{"compound": "GaAl₃N₂Sb₂", "space_group": "Cmm2", "method": "HSE", "average DOS within approximately ±0.2 eV of the Fermi level [states/eV per atom]": 0.174}
{"compound": "In₄GaP₃Bi₂", "space_group": "Imm2", "method": "TASK", "average DOS within approximately ±0.2 eV of the Fermi level [states/eV per atom]": 0.033}
{"compound": "PtNi", "space_group": "R-3m", "system": "at the lattice parameters of CuNi", "method": "PBEsol+SOC", "average DOS within approximately ±0.2 eV of the Fermi level [states/eV per atom]": 1.325, "largest local magnetic moment (spin contribution) [μ_B]": 0.566, "magnitude of the largest atomic orbital magnetic moment [μ_B]": 0.027, "measured": "unstrained Ni0.5Pt0.5 (alloy, Fm-3m): ordered moment = 0.28 μB (for Ni, magnetic diffuse neutron scattering)"}
{"compound": "Hf3TiPd2", "space_group": "P4mm", "system": "-1.6% biaxial strain in the (001) plane", "method": "DFT-LDA", "average DOS within approximately ±0.2 eV of the Fermi level [states/eV per atom]": 0.675, "E_strained − E_unstrained [meV atom⁻¹]": 3.453, "mean in-plane stress (negative in compression) [GPa]": -1.871}
{"compound": "Hf₃TiBi₂P₂", "space_group": "P3m1", "method": "LAK", "average DOS within approximately ±0.2 eV of the Fermi level [states/eV per atom]": 0.271}
{"compound": "C54 TiSi₂", "space_group": "Fddd", "method": "GGA-PBEsol", "average DOS within approximately ±0.2 eV of the Fermi level [states/eV per atom]": 0.366, "directionally averaged bare plasma frequency [eV]": 5.127, "bulk resistivity × MFP, directional mean [10⁻¹⁶ Ω m²]": 12.21, "measured": "plasma energy = 4.2 eV (Drude fit to optical constants)"}
{"compound": "Mg₄RhAg", "space_group": "P4/mmm", "method": "r2SCAN+SOC", "average DOS within approximately ±0.2 eV of the Fermi level [states/eV per atom]": 0.265}
{"compound": "SnCoGe", "space_group": "F-43m", "method": "r2SCAN+rVV10", "average DOS within approximately ±0.2 eV of the Fermi level [states/eV per atom]": 0.492}